{"compound": "ScTa₃N₆", "space_group": "F4̄3m, cubic", "method": "r2SCAN", "ρ [g/cm^3]": 9.38, "decomposition energy ΔEd (compound minus competing phases) [meV per atom]": 283, "atomisation energy per atom [eV per atom]": 6.83}
{"compound": "C15 Laves phase CeIr₂", "system": "spin-restricted", "method": "r2SCAN", "calculated band-gap energy [eV]": 0.00, "experiment": "CeIr2 (Fd-3m): band gap = 0 eV (a metal, no gap)"}
{"compound": "RuO2", "space_group": "Pbcn", "method": "r2SCAN", "bulk elastic modulus [GPa]": 251, "experiment": "RuO2 (P42/mnm): bulk modulus = 270 GPa"}
{"compound": "MgZrAs₂Se₆", "space_group": "Pm, monoclinic", "method": "r2SCAN+rVV10", "ρ [g/cm^3]": 5.07, "decomposition energy ΔEd (compound minus competing phases) [meV per atom]": 49, "atomisation energy per atom [eV per atom]": 3.80}
{"compound": "CuGa₂O₄", "space_group": "I4₁/amd, tetragonal", "method": "r2SCAN+U", "formation enthalpy [eV per atom]": -1.74, "experiment": "CuGa2O4 (Fd-3m): formation enthalpy = -1228 kJ/mol (298 K)"}
{"compound": "Mn4Ni3Al", "space_group": "Imm2", "method": "r2SCAN", "shear modulus [GPa]": 66, "elastic modulus (E) [GPa]": 171}
{"compound": "HgBeTe₂", "space_group": "I4̄2d, tetragonal", "method": "r2SCAN+rVV10", "bulk elastic modulus [GPa]": 52}
{"compound": "Co₂PdGa₂", "space_group": "Immm, orthorhombic", "method": "r2SCAN", "formation enthalpy [eV per atom]": -0.15}
{"compound": "As₂Se₃", "space_group": "C2/m, monoclinic", "system": "(201̄) slab", "method": "r2SCAN+D4", "surface energy per unit area [J/m^2]": 0.24}
{"compound": "Li₂SnTe₃", "space_group": "Cmc2₁, orthorhombic", "method": "r2SCAN+rVV10", "cell volume per atom [Å^3/atom]": 32.4}
{"compound": "Zn₂Ga₂O₅", "space_group": "Cmcm, orthorhombic", "method": "r2SCAN", "total magnetic moment per atom [μ_B/atom]": 0.00}
{"compound": "Co₃Zn₃Ge₄", "space_group": "Im3̄m, cubic", "method": "r2SCAN", "ρ [g/cm^3]": 7.67, "atomisation energy per atom [eV per atom]": 3.34, "density of states at the Fermi level [per eV per atom]": 0.279}